Simulation summary

Calculations on WCr2B3 in Amm2, #38 (under biaxial strain of -2% in the (001) plane) with DFT (PBEsol) yield an atomic volume of 8.7 A^3/atom.
With HSE06 hybrid DFT, we obtain for perovskite strontium cobaltite (under biaxial strain of -1.6% in the (001) plane) a total magnetic moment per atom of 0.41 μ_B/atom. When SrCoO3 (Pm-3m) is measured, the net moment is 0.5 μB/atom (on a bulk sample).
With vdW-DF, we obtain for Co3Ni4Cu3 in P3m1, #156 (under biaxial strain of -1% in the (0001) plane) a total magnetic moment per atom of 0.65 μ_B/atom.
Calculations on scandium monotelluride (ScTe) in P63/mmc, #194 (+3% uniaxial deformation along [0001]) with AM05 (remark: doubtful: the average over energy may be far from the value at the Fermi level itself, and can even change the other way) yield a density of states N(E) averaged over approximately EF ± 0.2 eV of 0.592 states/eV per atom.
With DFT (PBEsol), we obtain for TaWMo4P6 in Pmm2, #25 (under biaxial strain of +0.8% in the (010) plane) a lattice constant a of 3.242 Å, a b lattice parameter of 9.563 Å, a lattice constant c of 5.624 Å, a ρ of 8.898 g/cc, an average nearest-neighbor distance of 2.449 Å and a distance from phosphorus to the closest atom in its first coordination shell of 2.441 Å.
With DFT (PBEsol), we obtain for Hf2Co12P7 in P-6, #174 a density of states N(E) averaged over approximately EF ± 0.4 eV of 0.752 states/eV per atom and a largest local magnetic moment (spin contribution) of 0.612 μ_B.
Calculations on ScBi2SbTe6 in R3m, #160 (under biaxial strain of +1.2% in the (0001) plane) with PBE+D3(BJ) yield a direction-averaged hole mass mh (harmonic mean) of 0.121 m₀, an E_strain of 1.933 meV per atom and a mean biaxial stress (tension positive) of 0.807 GPa.
With DFT (PBEsol), we obtain for Sn2Si4C5Ge in P3m1, #156 a density of states N(E) averaged over approximately EF ± 0.4 eV of 0.143 states/eV per atom.